{"formula": "H₄Na₂Pt", "sg": "P4/mmm, No. 123", "xc": "r2SCANh", "computed least direct gap [eV]": 0.96, "density [g/cm³]": 4.60, "energy above competing phases [meV/atom]": -33}
{"formula": "Cu2Cd3P10", "sg": "R3m", "xc": "HSE06 hybrid DFT", "computed least direct gap [eV]": 1.66}
{"formula": "N-phase NaNbO₃", "xc": "HSE06 hybrid DFT", "computed least direct gap [eV]": 4.37, "density [g/cm³]": 4.56, "energy above competing phases [meV/atom]": 12, "observed": "NaNbO3 (Pbcm): smallest direct gap 4.45 eV (295 K, spectroscopic ellipsometry); NaNbO3 (perovskite type): density 4.556 g/cm³ (X-ray cell volume)"}
{"formula": "LaSbF8", "sg": "Cccm", "xc": "HSE06 hybrid DFT", "computed least direct gap [eV]": 6.85}
{"formula": "Cl₃RbV", "sg": "P6₃/mmc, No. 194", "xc": "r2SCAN meta-GGA", "computed least direct gap [eV]": 2.64}
{"formula": "Mg2MnWO6", "sg": "R3", "xc": "r2SCAN+U", "computed least direct gap [eV]": 2.58}
{"formula": "F₆Rb₂V", "sg": "I4/mmm, No. 139", "xc": "r2SCAN+U", "computed least direct gap [eV]": 1.43}
{"formula": "Cu2AlBS4", "sg": "Pc", "xc": "HSE06 hybrid DFT", "computed least direct gap [eV]": 3.47}
{"formula": "HfO₆W₂", "sg": "P4₂/mnm, No. 136", "xc": "HSE06 hybrid DFT", "computed least direct gap [eV]": 0.43}
{"formula": "Cs₂Hg₃Se₄", "sg": "Ibam, No. 72", "xc": "HSE06 hybrid DFT", "computed least direct gap [eV]": 2.27, "observed": "optical gap 2.1 eV (at an unstated temperature)"}
{"formula": "Br₄K₂Pt", "sg": "P4/mmm, No. 123", "xc": "HSE06 hybrid DFT", "computed least direct gap [eV]": 2.85}
{"formula": "Bi₂PbRb₂Sr₄", "sg": "I4/mmm, No. 139", "xc": "HSE06 hybrid DFT", "computed least direct gap [eV]": 0.91}
{"formula": "PPbS₄Tl", "sg": "Pnma, No. 62", "xc": "r2SCAN+rVV10", "computed least direct gap [eV]": 2.27}
{"formula": "BeHSbSr", "sg": "P3m1, No. 156", "xc": "HSE06 hybrid DFT", "computed least direct gap [eV]": 2.76}
{"formula": "NaSi2BO6", "sg": "I-4", "xc": "HSE06 hybrid DFT", "computed least direct gap [eV]": 6.37}
{"formula": "As₂CdCuLa", "sg": "P3m1, No. 156", "xc": "HSE06 hybrid DFT", "computed least direct gap [eV]": 1.25}
{"formula": "Bi₂Cl", "sg": "Pnma, No. 62", "xc": "HSEsol", "computed least direct gap [eV]": 0.51, "computed band gap with spin-orbit coupling [eV]": 0.00, "density [g/cm³]": 7.42, "energy above competing phases [meV/atom]": 54}
{"formula": "Au₂O₄SrTh", "sg": "C2/m, No. 12", "xc": "HSE06 hybrid DFT", "computed least direct gap [eV]": 4.04, "density [g/cm³]": 8.41, "energy above competing phases [meV/atom]": 78}
{"formula": "Sr2Sb2O2S3", "sg": "P-1", "xc": "HSE06 hybrid DFT", "computed least direct gap [eV]": 2.24, "observed": "Sr2Sb2O2S3 (P21/c): band gap 2.44 eV (powder, diffuse reflectance)"}
{"formula": "KAu3S2", "sg": "P63mc", "xc": "HSEsol", "computed least direct gap [eV]": 3.02, "density [g/cm³]": 6.89}
{"formula": "CrO(OH)", "sg": "Pmn21", "xc": "HSE06 hybrid DFT", "computed least direct gap [eV]": 4.58}
{"formula": "ClCsO₄", "sg": "I4₁/amd, No. 141", "xc": "r2SCAN meta-GGA", "computed least direct gap [eV]": 6.52}
{"formula": "Cl₂IK", "sg": "Amm2, No. 38", "xc": "HSE06 hybrid DFT", "computed least direct gap [eV]": 3.30}
{"formula": "AcF₂NaTe", "sg": "R3̄m, No. 166", "xc": "HSE06 hybrid DFT", "computed least direct gap [eV]": 3.57, "density [g/cm³]": 6.15}